Calculated properties

| Compound | Symmetry | System | lab value | Method | Remark | Result |
|---|---|---|---|---|---|---|
| niobium(V) iodide | P-1, #2 | geometry optimized at the r²SCAN+rVV10 level | - | PBE0 | - | calculated least direct gap 2.06 eV |
| chromium metal | Im-3m, #229 | - | - | vdW-DF2 | in its own antiferromagnetic order | magnetic moment 0.0 μB/atom |
| Co2Sr2O5 | Ima2, #46 | - | - | vdW-DF3-opt2 | - | elastic constant C33 192 GPa; elastic constant C44 46.6 GPa; elastic constant C66 55.2 GPa |
| rutile manganese difluoride | - | - | refractive index = 1.4 (single crystal, at 6000 nm), size of the birefringence = 0.029 (at 632 nm) | HSE06+D3 | D3 may have made this false; of the electrons alone, at long wavelengths | refractive index 1.51; birefringence 0.0263 |
| InNaTe2 | I4/mcm, #140 | - | - | r2SCAN+D3 | - | calculated least direct gap 1.13 eV |
| scheelite-type europium(II) tungstate | - | - | - | BLYP | - | calculated least direct gap 0.17 eV |
| Tl-2212 (Tl2212) | - | - | Debye temperature = 260 K (calorimetric) | DFT-LDA | - | longitudinal speed of sound 4.80 km/s; transverse speed of sound 2.61 km/s; Debye temperature 359 K |
| orthorhombic perovskite lanthanum indium oxide | - | - | volume = 13.97 Å³/atom (295 K, diffraction) | revTPSS | - | volume 14 Å³/atom |
| Cu2BaGeS4 | P3121, #152 | - | band gap = 2.47 eV (powder) | revPBE | - | calculated least direct gap 0.88 eV |
| metallic lithium | Im-3m, #229 | - | a = 3.509 Å (bcc, 293 K) | revPBE+D3 | - | lattice constant a 3.263 Å |
| Ba5B3O9F | Pnma, #62 | - | - | HSE06+D3 | - | formation energy -3.1 eV/atom |
| cubic perovskite potassium magnesium trifluoride | - | - | bulk modulus = 75.11 GPa (cubic perovskite, 293 K, adiabatic, from single-crystal elastic constants, ultrasonic pulse) | PBEsol, Reuss's bound at 300 K, on the crystal relaxed again in that | - | bulk modulus 66 GPa |